Simulation summary

CaCo₂Si₄O₁₂ (C2) by optB88-vdW → density of states within about 0.4 eV of the Fermi energy 0.482 states/eV per atom, near-E_F spin polarization -52.81 %, largest single-site spin moment (m_max) 2.950 μB
CsW₃Cl₉ (P3̄), under biaxial strain of -1.6% in the (0001) plane by PBEsol (remark: doubtful: the average over energy may be far from the value at the Fermi level itself, and can even change the other way) → density of states within about 0.4 eV of the Fermi energy 0.383 states/eV per atom
orthorhombic monostrontium ruthenate, under biaxial strain of +1.2% in the (100) plane by PBE → density of states within about 0.4 eV of the Fermi energy 0.850 states/eV per atom
HfNb3O8 (Pmm2) by PBE (remark: doubtful) → density of states within about 0.4 eV of the Fermi energy 0.752 states/eV per atom
RuCo₂NiSi₈ (Cm), at 12 GPa by r2SCAN+rVV10 → density of states within about 0.4 eV of the Fermi energy 0.301 states/eV per atom
NbW₂MoSe₈ (P3m1) by PBE → density of states within about 0.4 eV of the Fermi energy 0.214 states/eV per atom
Co3S4 (Fd-3m) by PBEsol → density of states within about 0.4 eV of the Fermi energy 0.650 states/eV per atom
iron monoantimonide (P6₃/mmc), ↑↓↑↓ spin stacking of (0001) planes by r²SCAN → density of states within about 0.4 eV of the Fermi energy 0.758 states/eV per atom, largest single-site spin moment (m_max) 2.124 μB
Sn₄Si₄C₅Ge₃ (P3m1) by r2SCAN+rVV10 → density of states within about 0.4 eV of the Fermi energy 0.134 states/eV per atom
Nb₂ZrMoO₈ (Pmm2), +3% [010] uniaxial strain by PBEsol (remark: doubtful: the cells may be in different spin or electronic states, so their differences needn't come from the stated change) → density of states within about 0.4 eV of the Fermi energy 0.575 states/eV per atom, near-E_F spin polarization -12.69 %, largest single-site spin moment (m_max) 1.580 μB, strain energy per atom -14.70 meV per atom
Mg₁₀GaBi (C2) by PBE+D3(BJ) (remark: doubtful: the k-mesh, or the interpolation on it, may be too coarse) → density of states within about 0.4 eV of the Fermi energy 0.416 states/eV per atom
VPt₂Si₃ (Pmc2₁), under biaxial strain of +2.4% in the (001) plane, other dimensions fixed by TPSS → density of states within about 0.4 eV of the Fermi energy 0.385 states/eV per atom
WMo₂VS₈ (Pmm2), under biaxial strain of +3% in the (001) plane by GFN1-xTB (tight binding) → density of states within about 0.4 eV of the Fermi energy 0.475 states/eV per atom, strain energy per atom 10.79 meV per atom, mean biaxial stress (tension positive) 3.024 GPa
ordered Hf₀.₂Ti₀.₈Se₂ (P3̄m1), under biaxial strain of +1.6% in the (0001) plane, other dimensions fixed by PBE (remark: doubtful: the average over energy may be far from the value at the Fermi level itself, and can even change the other way) → density of states within about 0.4 eV of the Fermi energy 0.286 states/eV per atom
Ru4PdNi3Si4 (Pm), -0.5% uniaxial strain along [010] by PBEsol → density of states within about 0.4 eV of the Fermi energy 0.715 states/eV per atom, strain energy per atom 0.272 meV per atom, uniaxial stress (+ tensile, − compressive) -1.321 GPa
CrNb₃S₆ (P6₃22), FM state by PBEsol (remark: doubtful) → density of states within about 0.4 eV of the Fermi energy 0.265 states/eV per atom, largest single-site spin moment (m_max) 2.520 μB
Ta₂NbWSe₈ (P2/m) by PBE → density of states within about 0.4 eV of the Fermi energy 0.632 states/eV per atom
Co₂Pt₃Si₁₀ (I4/mmm), under biaxial strain of -2.4% in the (001) plane by r²SCAN → density of states within about 0.4 eV of the Fermi energy 0.167 states/eV per atom, strain energy per atom 9.290 meV per atom, mean biaxial stress (tension positive) -4.252 GPa
HfZrTi2Se8 (Pmm2), +2% biaxial strain in the (001) plane by PBEsol (remark: doubtful: the average over energy may be far from the value at the Fermi level itself, and can even change the other way) → density of states within about 0.4 eV of the Fermi energy 0.333 states/eV per atom
Te2SeO9 (P-3m1), at 4 GPa by PBE (remark: doubtful) → density of states within about 0.4 eV of the Fermi energy 0.328 states/eV per atom
Nb₂TiVO₈ (Pmmm) by PBE (remark: doubtful: the cells may be in different spin or electronic states, so their differences needn't come from the stated change) → density of states within about 0.4 eV of the Fermi energy 0.498 states/eV per atom
cobalt digermanide (Cmce) by PBEsol → density of states within about 0.4 eV of the Fermi energy 0.409 states/eV per atom
iron(III) phosphide (Pnma), lattice fixed to that of FeAs by PBEsol → density of states within about 0.4 eV of the Fermi energy 0.581 states/eV per atom, largest single-site spin moment (m_max) 0.999 μB [experiment: unstrained FeP (MnP-type orthorhombic, helimagnetic, Pnma): ordered moment 0.37 μB (for Fe, neutron diffraction)]
filled skutterudite LaOs₄Sb₁₂, at 4 GPa by r²SCAN (remark: doubtful) → density of states within about 0.4 eV of the Fermi energy 0.308 states/eV per atom